Calculated properties

According to PBE0, a neutral Ga-on-In antisite (site 1 of 2) in Sc3In3Ga2N8 [C2/m] (48-atom cell) has a computed max. energy gap near EF of 3.186 eV and a computed E_LUMO − E_HOMO of 3.186 eV.
According to DFT (LDA), the (001) facet of tetragonal BeP₂ (beryllium diphosphide) [P4₁2₁2, #92] (12.7 Å film) has an E_vac − E_VBM of 5.6 eV.
At the MACE-MPA-0 (machine-learned potential) level, orthorhombic FeCo₅Ga₆ [Immm, #71] (remark: without LO-TO splitting) shows a maximum zone-center phonon frequency (no LO-TO splitting) of 253 cm-1.
According to DFT (LDA), monoclinic Cu₁₁Sb₃ [Pm, #6] has a mean density of states in a window of roughly ±0.4 eV centred on EF of 0.243 states/eV per atom.
According to DFT-PBEsol, V_Hg[0] (next to 3 S and 1 Te) in trigonal Cd₂Hg₂STe₃ [P3m1, #156] (32-atom cell) has a computed max. energy gap near EF of 0.422 eV and a computed E_LUMO − E_HOMO of 0.000 eV.
According to PET-OMAD-S+D3(BJ) (machine-learned potential), NbVO5 [Pmn21] has a volume per atom of 13 Å^3/atom.
According to DFT-PBEsol, the (001) facet of orthorhombic VB (vanadium monoboride) [Pnma, #62] (8.5 Å film) has a mean density of states in a window of roughly ±0.2 eV centred on EF of 0.633 states/eV per atom.
According to DFT-r2SCAN, hexagonal La₆GaSb₂ [P6̄2m, #189] has a volume per atom of 32 Å^3/atom.
At the DFT-r2SCAN level, hexagonal ScAgGa (101̄0) [P6̄2m, #189] (19.2 Å film) (remark: doubtful) shows a mean density of states in a window of roughly ±0.2 eV centred on EF of 0.485 states/eV per atom.
At the MVS level, tetragonal PdAu₂In [P4/mmm, #123] shows a mean density of states in a window of roughly ±0.4 eV centred on EF of 0.367 states/eV per atom.
According to DFT-r2SCAN, Gd_Ba in cubic barium zirconium oxide (25% Gd) has a computed max. energy gap near EF of 3.866 eV and a computed E_LUMO − E_HOMO of 0.000 eV. As measured, undoped BaZrO3 (perovskite, Pm-3m) has a band gap of 5.0 eV (powder, optical spectroscopy).
According to DFT-r2SCAN, Ag_Pd in trigonal K₂PdF₆ (potassium hexafluoropalladate(IV)) [P3̄m1, #164] (1 in 6) has a substitution energy E_sub of 3.1 eV.
At the DFT-r2SCAN level, In substituting for Pb (site 1 of 2) in PbCdSe2 [C2/m] (1 in 12) shows a substitution energy E_sub of 0.5 eV.
At the DFT-PBEsol level, orthorhombic Ag₂Ga₃Sn₃ [C222, #21] shows a mean density of states in a window of roughly ±0.4 eV centred on EF of 0.383 states/eV per atom.
At the DFT-r2SCAN level, rhombohedral Sc₄RhPd₂Au [R3̄m, #166] shows a volume per atom of 18 Å^3/atom.
According to DFT-PBEsol, rhombohedral CaZn₂TeO₆ [R3, #146] has a bulk elastic modulus of 138 GPa.